Formula & Symmetry & System & lab value & Theory & Remark & Result \\
\hline
FeB-type HfSi & - & - & a = 6.889, b = 3.772, c = 5.223 Å (diffraction, on the paper's own axes) & DFT-PBEsol & - & nearest-neighbor distance averaged over all atoms 2.568 angstrom; cell parameter a 6.824 angstrom; unit cell dimension b 3.760 angstrom; lattice parameter c 5.199 angstrom; mean distance between the hafnium site and the 7 closest atoms 2.732 angstrom \\
Ti$_{2}$CSn & P6$_{3}$/mmc & using the Ti$_{2}$CGe cell parameters & - & DFT-r2SCAN & - & nearest-neighbor distance averaged over all atoms 2.262 angstrom; mean distance between the tin site and the 12 closest atoms 2.937 angstrom \\
2H-CuAlO$_{2}$ & - & +1.5% (10-10) biaxial strain, out-of-plane dimension fixed & - & DFT-HSE06 & - & nearest-neighbor distance averaged over all atoms 1.901 angstrom; shortest center-to-vertex distance in the Al coordination polyhedron 1.913 angstrom; longest Al–X distance (X = first-shell neighbor) 1.931 angstrom \\
TaW$_{2}$B$_{4}$ & Immm & +2.25% shear, axes [100] and [010] & - & DFT-r2SCAN & - & nearest-neighbor distance averaged over all atoms 2.043 angstrom; shortest center-to-vertex distance in the B coordination polyhedron 1.823 angstrom; longest B–X distance (X = first-shell neighbor) 1.824 angstrom \\
Pb$_{2}$Sn$_{2}$MgSe$_{5}$ & R3m & using the Pb$_{2}$Sn$_{2}$MgS$_{5}$ cell parameters & - & DFT-r2SCAN & - & nearest-neighbor distance averaged over all atoms 2.848 angstrom; mean distance between the selenium site and the 6 closest atoms 2.889 angstrom \\
MnNi15 & Pm-3m & on the lattice of MnFe15 & - & DFT-r2SCAN & doubtful: a control may not isolate what it is meant to, or may not be quite as described & nearest-neighbor distance averaged over all atoms 2.444 angstrom; mean distance between the nickel site and the 8 closest atoms 2.468 angstrom \\
MgFeIr & Imma & ↑↓↑↓ spin order & - & DFT-PBEsol & - & nearest-neighbor distance averaged over all atoms 2.570 angstrom \\
CoPd$_{3}$Ge$_{2}$Si$_{2}$ & P4mm & using the PtPd$_{3}$Ge$_{2}$Si$_{2}$ cell parameters & - & DFT-PBEsol & - & nearest-neighbor distance averaged over all atoms 2.438 angstrom; mean distance between the cobalt site and the 10 closest atoms 2.661 angstrom \\
In$_{7}$GaSe$_{4}$S$_{4}$ & P3m1 & +3% (0001) biaxial strain, out-of-plane dimension fixed & - & r2SCAN+D3(BJ) & - & nearest-neighbor distance averaged over all atoms 2.593 angstrom; shortest center-to-vertex distance in the Ga coordination polyhedron 2.479 angstrom; longest Ga–X distance (X = first-shell neighbor) 2.632 angstrom \\
HfPtGe & Pnma & +1.5% (010) biaxial strain, out-of-plane dimension fixed & - & DFT-r2SCAN & - & nearest-neighbor distance averaged over all atoms 2.618 angstrom; shortest center-to-vertex distance in the Hf coordination polyhedron 2.777 angstrom; longest Hf–X distance (X = first-shell neighbor) 3.526 angstrom \\
GeSSe & - & sheet, on the lattice of SnSSe & - & DFT-r2SCAN & - & nearest-neighbor distance averaged over all atoms 2.553 angstrom; vertical height h between the lowest and highest atoms 2.742 angstrom; mean distance between the germanium site and the 6 closest atoms 2.565 angstrom \\
Y$_{4}$Pt$_{3}$Ga & Pmm2 & +2% (001) biaxial strain, out-of-plane dimension fixed & - & DFT-r2SCAN & - & nearest-neighbor distance averaged over all atoms 2.894 angstrom; shortest center-to-vertex distance in the Ga coordination polyhedron 2.775 angstrom; longest Ga–X distance (X = first-shell neighbor) 3.144 angstrom \\
KInMo$_{2}$O$_{8}$ & P-3m1 & using the RbInMo$_{2}$O$_{8}$ cell parameters & - & DFT-HSE06 & - & nearest-neighbor distance averaged over all atoms 1.891 angstrom; mean distance between the potassium site and the 20 closest atoms 3.522 angstrom \\
BaS & P6$_{3}$/mmc & +4.5% shear, axes [0001] and [11-20] & - & DFT-HSE06 & - & nearest-neighbor distance averaged over all atoms 3.132 angstrom; shortest center-to-vertex distance in the S coordination polyhedron 3.132 angstrom; longest S–X distance (X = first-shell neighbor) 3.252 angstrom \\
V4TiC5 & R-3m & +2% biaxial strain in the (0001) plane, other dimensions held & - & DFT-r2SCAN & - & nearest-neighbor distance averaged over all atoms 2.106 angstrom; shortest center-to-vertex distance in the C coordination polyhedron 2.083 angstrom; longest C–X distance (X = first-shell neighbor) 2.156 angstrom \\
Au$_{6}$Sn$_{5}$ & C2/c & +1.5% (001) biaxial strain, out-of-plane dimension fixed & - & DFT-r2SCAN & - & nearest-neighbor distance averaged over all atoms 2.810 angstrom; shortest center-to-vertex distance in the Sn coordination polyhedron 2.763 angstrom; longest Sn–X distance (X = first-shell neighbor) 3.098 angstrom \\
Hg$_{2}$Zn$_{2}$STe$_{3}$ & Pmmm & using the Hg$_{2}$Sn$_{2}$STe$_{3}$ cell parameters & - & DFT-r2SCAN & - & nearest-neighbor distance averaged over all atoms 2.892 angstrom; mean distance between the zinc site and the 6 closest atoms 3.061 angstrom \\
KIrSe$_{2}$ & P-3m1 & using the KIrS$_{2}$ cell parameters & - & DFT-HSE06 & - & nearest-neighbor distance averaged over all atoms 2.610 angstrom; mean distance between the selenium site and the 3 closest atoms 2.457 angstrom \\
CdS & P3$_{1}$21 & - & - & DFT-PBEsol & doubtful & nearest-neighbor distance averaged over all atoms 2.541 angstrom; cell parameter a 4.017 angstrom \\
Ru$_{2}$PO$_{5}$ & I4$_{1}$/amd & using the Fe$_{2}$PO$_{5}$ cell parameters & - & DFT-r2SCAN & - & nearest-neighbor distance averaged over all atoms 1.723 angstrom; mean distance between the ruthenium site and the 6 closest atoms 2.067 angstrom \\
HfZrCu$_{2}$Ga$_{2}$ & P-6m2 & +1% axial strain along [0001] at fixed cross-section & - & DFT-r2SCAN & - & nearest-neighbor distance averaged over all atoms 2.571 angstrom; shortest center-to-vertex distance in the Cu coordination polyhedron 2.419 angstrom; longest Cu–X distance (X = first-shell neighbor) 2.424 angstrom \\
Nb$_{3}$Ta$_{2}$Mo$_{2}$ & R-3m & using the Nb$_{3}$Ru$_{2}$Mo$_{2}$ cell parameters & - & DFT-r2SCAN & - & nearest-neighbor distance averaged over all atoms 2.706 angstrom; mean distance between the tantalum site and the 14 closest atoms 2.929 angstrom \\
FeCo$_{5}$Ga$_{4}$ & P4/mmm & +1.6% (100) biaxial strain, out-of-plane dimension fixed & - & DFT-PBEsol & - & nearest-neighbor distance averaged over all atoms 2.472 angstrom; shortest center-to-vertex distance in the Fe coordination polyhedron 2.439 angstrom; longest Fe–X distance (X = first-shell neighbor) 2.439 angstrom \\
HgZnS$_{2}$ & P6$_{3}$mc & using the HgZnSe$_{2}$ cell parameters & - & DFT-PBEsol & - & nearest-neighbor distance averaged over all atoms 2.485 angstrom; mean distance between the sulfur site and the 4 closest atoms 2.554 angstrom \\